DFT results

DFT (PBEsol) run on hexagonal NaLuO2 (P63/mmc) (remark: without LO-TO splitting) finished: highest phonon wavenumber at q = 0 (without LO–TO splitting) = 504 cm⁻¹
PET-MAD-S 1.6 (machine-learned potential) run on trigonal Mo2RhAl9 (P312) (remark: without LO-TO splitting) finished: highest phonon wavenumber at q = 0 (without LO–TO splitting) = 374 cm⁻¹
r2SCAN meta-GGA run on cubic YbNi4Cd (F-43m) (remark: without LO-TO splitting) finished: highest phonon wavenumber at q = 0 (without LO–TO splitting) = 301 cm⁻¹
r2SCAN meta-GGA run on Sr2IrCd (Cm), +1.5% biaxial strain in the (001) plane (remark: without LO-TO splitting) finished: highest phonon wavenumber at q = 0 (without LO–TO splitting) = 165 cm⁻¹
r2SCAN meta-GGA run on orthorhombic LaScPt2 (Amm2) (remark: without LO-TO splitting) finished: highest phonon wavenumber at q = 0 (without LO–TO splitting) = 177 cm⁻¹
HSE06+D3 run on SICl (P1) (remark: without LO-TO splitting) finished: highest phonon wavenumber at q = 0 (without LO–TO splitting) = 512 cm⁻¹
CHGNet 0.3.0 (machine-learned potential) run on cubic Mn2CoIn (F-43m), biaxially strained by -1.5% in the (111) plane (remark: not the ground state; without LO-TO splitting) finished: highest phonon wavenumber at q = 0 (without LO–TO splitting) = 207 cm⁻¹
SevenNet-0 (machine-learned potential) run on cubic MgYScAl (F-43m) (remark: without LO-TO splitting) finished: highest phonon wavenumber at q = 0 (without LO–TO splitting) = 197 cm⁻¹
DFT-LDA run on orthorhombic RuNO2F6 (Cmmm) (remark: without LO-TO splitting) finished: highest phonon wavenumber at q = 0 (without LO–TO splitting) = 2405 cm⁻¹
PET-OMat-S (machine-learned potential) run on cubic scandium nitride, biaxially strained by -1.5% in the (110) plane (remark: without LO-TO splitting) finished: highest phonon wavenumber at q = 0 (without LO–TO splitting) = 328 cm⁻¹ [experiment: ScN (Fm-3m): highest zone-centre phonon 340.7 cm⁻¹ (film, spectroscopic ellipsometry)]
MACE-MPA-0 (machine-learned potential) run on cubic LaNi2 (Fd-3m), in the LaRh2 lattice (remark: without LO-TO splitting) finished: highest phonon wavenumber at q = 0 (without LO–TO splitting) = 114 cm⁻¹
r2SCAN meta-GGA run on TiNb5 (Cmmm), at 10 GPa (remark: without LO-TO splitting) finished: highest phonon wavenumber at q = 0 (without LO–TO splitting) = 239 cm⁻¹